First-principles data

compound & symmetry & system & theory & result & measured \\
\hline
O₂PbZn & P4/nmm & +2% biaxial strain in the (001) plane & LDA & hole mass (harmonic mean over directions) 0.796 m_e & - \\
B-O₅Ta₂ & C2/c & - & HSE06@PBE & calculated band gap 5.01 eV & O5Ta2 (Amm2): band gap = 4.0 eV (powder, diffuse reflectance) \\
Si4Ge3C & P-43m & - & PET-MAD-S 1.6 (machine-learned potential) & bulk modulus 102 GPa & - \\
ordered Si₀.₂₅Ge₀.₇₅ & P3m1 & - & LDA & formation energy 0.02 eV per atom & - \\
B₂O₆ScY & R-3 & +3% biaxial strain in the (0001) plane, other dimensions held & PBE & electron effective mass 1.91 electron masses & - \\
TiVO4 & I-4m2 & +0.75% biaxial strain in the (110) plane & PBEsol & calculated band gap 0.00 eV & - \\
ordered MoS₁.₅Te₀.₅ & P-6m2 & -2% biaxial strain in the (0001) plane & PBE+D3(BJ) & volume 18.2 Å³ per atom & - \\
Rb2VPAs & Immm & - & PBEsol & magnetic moment 0.41 μB per atom & - \\